Ba2ZnO3 (space group Immm) (on the lattice of Sr2ZnO3) was studied in M06-HF, where its calculated minimum direct band gap equals 7.893 eV.
orthorhombic Hg2MgSeTe2 (space group Imm2, No. 44) (at 3 GPa) was studied in r²SCAN+rVV10+SOC, where its calculated minimum direct band gap equals 0.304 eV.
SrOBr (space group C2/m) (at 3 GPa) was studied in DFT (LDA), where its calculated minimum direct band gap equals 2.450 eV.
monoclinic KRbIn2As2O (space group Cm, No. 8) (+1.5% shear strain between [010] and [100]) was studied in WC, where its calculated minimum direct band gap equals 0.684 eV.
Ta2O5 (space group Cmmm) (+1.2% biaxial strain in the (100) plane) was studied in hybrid DFT (HSE06), where its calculated minimum direct band gap equals 4.212 eV, its energy relative to the unstrained structure equals 6.442 meV atom⁻¹ and its mean in-plane stress σ_∥ (positive = tensile) equals 6.145 GPa. Measurements on unstrained Ta2O5 (Amm2) find a band gap of 4.0 eV (powder, diffuse reflectance).
Within hybrid DFT (HSE06), orthorhombic TiSi3C4 (space group Amm2, No. 38) (+1.5% uniaxial strain along [010]) is found to have a calculated minimum direct band gap of 2.502 eV.
Within hybrid DFT (HSE06), fluorite CdF2 (space group Fm-3m, No. 225) is found to have a calculated minimum direct band gap of 5.764 eV. In experiments on it, the smallest direct gap is 8.7 eV.
Cs3TeF (space group Pm-3m) was studied in TASK, where its calculated minimum direct band gap equals 4.151 eV.
CaMg2NAs (space group P4/mmm) (on the lattice of CaMg2NSb) was studied in N12-SX, where its calculated minimum direct band gap equals 0.541 eV.
Within LC-ωPBE, Th3P4-type Hf3N4 (-3% uniaxial strain along [110]) is found to have a calculated minimum direct band gap of 6.691 eV. Experimentally, unstrained Hf3N4 (I-43d) has a band gap of 1.8 eV (at an unstated temperature, by x-ray absorption and emission).
tetragonal ordered AlP0.25As0.5Sb0.25 (space group P-4m2, No. 115) (on the lattice of Ga4PAs2Sb) was studied in hybrid DFT (HSE06), where its calculated minimum direct band gap equals 1.659 eV.
SrMg2P2 (space group P-3m1) was studied in DFT (r2SCAN), where its calculated minimum direct band gap equals 2.609 eV.
rhombohedral Ga4C3 (space group R-3m, No. 166) (on the lattice of Al4C3) was studied in hybrid DFT (HSE06), where its calculated minimum direct band gap equals 2.552 eV.
Within hybrid DFT (HSE06), trigonal BaPbBO3Br (space group P3, No. 143) (-1.2% biaxial strain in the (0001) plane) is found to have a calculated minimum direct band gap of 5.279 eV.
h-MgO (space group P63/mmc, No. 194) (+0.75% biaxial strain in the (11-20) plane) was studied in hybrid DFT (HSE06), where its calculated minimum direct band gap equals 4.995 eV, its energy relative to the unstrained structure equals 0.834 meV atom⁻¹ and its mean in-plane stress σ_∥ (positive = tensile) equals 1.526 GPa. As measured, unstrained MgO (rock salt, Fm-3m) has a band gap of 7.83 eV.
Within hybrid DFT (HSE06), trigonal Al3PSb2 (space group P3m1, No. 156) (-1.6% uniaxial strain along [0001]) is found to have a calculated minimum direct band gap of 0.925 eV.